First-principles data

sulfur [I4/mmm]
functional: HSE06+D3(BJ)
remark: without LO-TO splitting
highest zone-center phonon: 778 cm⁻¹
experiment: S (Fddd): highest zone-centre phonon = 477 cm⁻¹ (the highest of the modes with A_g symmetry, below 20 K, by vibrational spectroscopy)

La5LuSb6 [C2/m]
functional: PET-MAD-S 1.6 (machine-learned potential)
remark: without LO-TO splitting
highest zone-center phonon: 131 cm⁻¹

LaPdIn intermetallic [P-6m2]
functional: PET-OMAD-S (machine-learned potential)
remark: doubtful: it relaxed to a cell whose proportions differ from the given one's by over 8%; without LO-TO splitting
highest zone-center phonon: 159 cm⁻¹

MgPb3TeSe3 [Pm]
functional: PET-OMAD-S (machine-learned potential)
remark: without LO-TO splitting
highest zone-center phonon: 191 cm⁻¹

Ag2CuIn9 [C2/m]
functional: PBEsol
remark: without LO-TO splitting
highest zone-center phonon: 174 cm⁻¹

C8H7NO2 [P21]
functional: PET-MAD-S 1.6+D3(BJ) (machine-learned potential)
remark: without LO-TO splitting
highest zone-center phonon: 3378 cm⁻¹

GeBi2Sb2Te7 [P-3m1]
functional: rev-vdW-DF2
remark: without LO-TO splitting
highest zone-center phonon: 163 cm⁻¹

Ti7Cr6 intermetallic [R-3m]
functional: SevenNet-l3i5 (machine-learned potential)
remark: without LO-TO splitting
highest zone-center phonon: 370 cm⁻¹

zirconium ruthenium sulfide (Zr6RuS) [P-1]
functional: PBEsol
remark: without LO-TO splitting
highest zone-center phonon: 457 cm⁻¹

MnNi6Hg intermetallic [P4/mmm]
functional: SevenNet-l3i5 (machine-learned potential)
remark: without LO-TO splitting
highest zone-center phonon: 235 cm⁻¹

ordered Mg1.5Cd0.5Ag [P4/mmm]
functional: SevenNet-0 (machine-learned potential)
remark: doubtful: it relaxed to a cell whose proportions differ from the given one's by over 8%; without LO-TO splitting
highest zone-center phonon: 209 cm⁻¹

PbGa2Se2Te2 [Cccm]
functional: HISS
remark: without LO-TO splitting
highest zone-center phonon: 277 cm⁻¹

YRu4Si6 [I-42m]
functional: PET-OMat-S (machine-learned potential)
remark: without LO-TO splitting
highest zone-center phonon: 447 cm⁻¹

BaPbTe2 [P4/mmm]
functional: vdW-DF-C09
remark: without LO-TO splitting
highest zone-center phonon: 129 cm⁻¹

Cd2SnGeP2Bi2 [C2]
functional: PBEsol
remark: without LO-TO splitting
highest zone-center phonon: 310 cm⁻¹

C5H7N3O3 [P21/c], under 6 GPa pressure
functional: rVV10
remark: without LO-TO splitting
highest zone-center phonon: 3184 cm⁻¹